Simulation summary

Crystal, Space group, Case, Functional, Remark, Volume [Å³ per atom], measured
Al, Fm-3m, -, DFT (r2SCAN), -, 15.8, volume 16.60 Å³/atom (diffraction)
InAlO3 (indium aluminum oxide), R3m, -, MACE-MPA-0+D3(BJ) (machine-learned potential), -, 11.5, -
Se, P3121, -, PBE+D3(BJ), -, 24.5, volume 26.10 Å³/atom (diffraction)
TaWN2, Pmm2, +1.5% biaxial strain in the (100) plane, DFT (PBE), -, 10.8, -
Ga5AlP6 (gallium aluminum phosphide), C222, +2.4% biaxial strain in the (001) plane, PBEsol+D3(BJ), -, 20.6, -
PtNiSi2 (platinum nickel silicide), P4mm, +1% uniaxial strain along [100], PET-OMat-S (machine-learned potential), -, 13.3, -
rock-salt GdS, -, +3% biaxial strain in the (11-20) plane, SevenNet-0 (machine-learned potential), -, 22.7, -
RhO2, P42/mnm, -, MACE-MPA-0 (machine-learned potential), -, 10.9, -
MnP-type PdGe, Pnma, -2.25% uniaxial strain along [001], DFT (PBE), -, 16.5, unstrained PdGe (Pnma): volume 15.75 Å³/atom (diffraction)
InGa2As3 (indium gallium arsenide), I-4m2, -, RPBE, -, 26.9, -
GaC (gallium carbide), P63/mmc, -, DFT (PBE), doubtful, 12.8, -
Na2PtO6, R-3, at 1.5 GPa, DFT (PBE), -, 11.6, -
cubic GaN, -, -, DFT (r2SCAN), -, 11.4, GaN (P63mc): volume 11.52 Å³/atom (diffraction)
gray antimony (Sb), -, -, DFT (PBE), -, 31.8, volume 30.14 Å³/atom (diffraction)
InAlN2, P3m1, at 6 GPa, DFT (PBE), -, 12.8, -
L12 Pt3Fe, -, -, DFT (PBEsol), not the ground state, 14.4, volume 14.42 Å³/atom (diffraction)
B1 NaF, -, -, r²SCAN+D3(BJ)-ATM, -, 11.9, "volume 12.44 Å³/atom (303 K, diffraction)"
VSnSe4 (vanadium tin selenide), P-3m1, no spin, DFT-LDA, -, 21.2, -
BaMnSb2, I4/mmm, -, DFT (PBEsol), -, 28.7, volume 31.22 Å³/atom (diffraction)
In3GaTe4 (indium gallium telluride), P3m1, +2% biaxial strain in the (0001) plane, CHGNet 0.3.0+D3(BJ) (machine-learned potential), -, 34.2, -
Pb2ZrTiO6 (lead zirconium titanium oxide), I4mm, -, DFT-LDA, -, 12.9, -
B20 RuGe, -, -, DFT-LDA, -, 13.8, -
TiSe2, P42/nmc, at 8 GPa, DFT (PBEsol), -, 19.1, TiSe2 (P-3m1) at ambient pressure: volume 21.60 Å³/atom (diffraction)
HfNbGe4 (hafnium niobium germanide), F222, -, PET-MAD-S 1.6 (machine-learned potential), -, 16.8, -